{"compound": "Hg1 Mg5 S4 Te2", "space_group": "R3, rhombohedral", "method": "HISS", "computed smallest direct gap [eV]": 2.683, "hole mass (harmonic mean over directions) [m_e]": 0.860, "shear modulus (Hill average) [GPa]": 17.86, "Young's modulus (Hill average) [GPa]": 48.01, "elastic constant C11 [GPa]": 77.39, "elastic constant C12 [GPa]": 41.94}
{"compound": "Al1 La1 Y1 Zn1", "space_group": "F-43m, cubic", "method": "rev-vdW-DF2", "energy of formation [eV per atom]": -0.38}
{"compound": "Br3 Cd1 Cl3 Rb1 Sb1", "space_group": "P1, triclinic", "system": "+0.8% uniaxial strain along [100]", "method": "BLYP", "computed smallest direct gap [eV]": 3.087}
{"compound": "Al2 As3 B3 Sb2", "space_group": "Imm2, orthorhombic", "system": "at 8 GPa", "method": "MACE-MPA-0 (machine-learned potential)", "remark": "without LO-TO splitting", "top optical phonon [cm⁻¹]": 531}
{"compound": "Pd5 Ta1", "space_group": "P2/m, monoclinic", "method": "LDA (VWN)", "computed band gap [eV]": 0.00}
{"compound": "As1 Bi1 Rh2 Ti2", "space_group": "P-4m2, tetragonal", "method": "HSEsol", "computed smallest direct gap [eV]": 1.435, "hole mass (harmonic mean over directions) [m_e]": 0.518, "shear modulus (Hill average) [GPa]": 59.74, "Young's modulus (Hill average) [GPa]": 160.5, "elastic constant C11 [GPa]": 255.5, "elastic constant C12 [GPa]": 119.9}
{"compound": "Ba4SeTe3", "space_group": "Cmmm", "system": "+0.8% biaxial strain in the (001) plane", "method": "PBEsol", "remark": "without LO-TO splitting", "top optical phonon [cm⁻¹]": 121}
{"compound": "B2 N1 P1", "space_group": "P3m1, trigonal", "method": "revM11", "computed smallest direct gap [eV]": 6.668}
{"compound": "F6 K1 Na1 Sn1", "space_group": "P312, trigonal", "method": "HSE06", "computed smallest direct gap [eV]": 8.006, "shear modulus (Hill average) [GPa]": 10.81, "Young's modulus (Hill average) [GPa]": 27.82, "elastic constant C11 [GPa]": 45.02, "elastic constant C12 [GPa]": 21.63, "elastic constant C13 [GPa]": 13.56}
{"compound": "Pt1 Y3 Zn2", "space_group": "P4/mmm, tetragonal", "method": "MACE-MPA-0 (machine-learned potential)", "elastic constant C44 [GPa]": 36.63, "Poisson's ratio (Hill average)": 0.293, "longitudinal speed of sound in a polycrystal [km/s]": 3.884, "transverse speed of sound in a polycrystal [km/s]": 2.101, "elastic Debye temperature [K]": 247.9}
{"compound": "Ba2 S4 Sn1", "space_group": "Ama2, orthorhombic", "method": "HSE06", "mean electron mass [electron masses]": 0.48}
{"compound": "Al3 B4 N7", "space_group": "R3m, rhombohedral", "system": "at 10 GPa", "method": "sX-LDA", "computed smallest direct gap [eV]": 5.171}
{"compound": "Pt3In", "space_group": "P63/mmc", "method": "r2SCAN", "volume [Å³ per atom]": 16.3, "expt.": "Pt3In (Pm-3m): volume 15.86 Å³/atom (diffraction)"}
{"compound": "BaSrAu2Si4P6", "space_group": "Pm", "method": "HISS", "bulk modulus [GPa]": 46}
{"compound": "N3 Nb5 Ta1", "space_group": "Cm, monoclinic", "method": "HSE06", "computed band gap [eV]": 0.00}
{"compound": "CoNiRu4", "space_group": "P4/mmm", "method": "MACE-MPA-0 (machine-learned potential)", "shear modulus (Hill average) [GPa]": 143.1, "Young's modulus (Hill average) [GPa]": 360.5, "elastic constant C11 [GPa]": 463.1, "elastic constant C12 [GPa]": 103.3, "elastic constant C13 [GPa]": 184.1, "elastic constant C33 [GPa]": 380.5}
{"compound": "ordered In0.8Al0.2Sb", "space_group": "Imm2, orthorhombic", "method": "r2SCAN", "energy of formation [eV per atom]": -0.24}
{"compound": "γ''-NbNi3", "space_group": "I4/mmm, tetragonal", "system": "+2% uniaxial strain along [001]", "method": "r2SCAN", "density of states within about 0.2 eV of the Fermi level [states/eV per atom]": 0.402, "mean Fermi velocity [10⁵ m/s]": 4.184, "energy relative to the unstrained cell [meV/atom]": 3.289, "uniaxial stress, positive in tension [GPa]": 4.399}
{"compound": "Be1 Mg1 Se4 Zn2", "space_group": "P3m1, trigonal", "method": "PBEsol", "elastic constant C13 [GPa]": 37.07, "elastic constant C33 [GPa]": 126.7, "elastic constant C44 [GPa]": 19.34, "Poisson's ratio (Hill average)": 0.321, "longitudinal speed of sound in a polycrystal [km/s]": 4.566, "transverse speed of sound in a polycrystal [km/s]": 2.344}
{"compound": "Pd2 Zr1", "space_group": "I4/mmm, tetragonal", "method": "HSE06", "volume [Å³ per atom]": 17.1}
{"compound": "As1 Nb1 P3 Ta1", "space_group": "P1, triclinic", "method": "HISS", "energy of mixing from TaNbAs4 and TaNbP4 in the Cm structure [meV/atom]": 7.586}
{"compound": "As2 B4 P1 Sb1", "space_group": "R3m, rhombohedral", "system": "+1% biaxial strain in the (11-20) plane, other dimensions held", "method": "MS2", "computed smallest direct gap [eV]": 2.064}
{"compound": "Cu2GeS3 (copper germanium sulfide)", "space_group": "Imm2, orthorhombic", "system": "-2.25% uniaxial strain along [010], other dimensions held", "method": "MACE-MPA-0 (machine-learned potential)", "remark": "without LO-TO splitting", "top optical phonon [cm⁻¹]": 370}
{"compound": "Ag2ScBO4", "space_group": "I-4", "system": "+2.4% shear strain between [100] and [001]", "method": "PBEsol", "static permittivity": 11.1}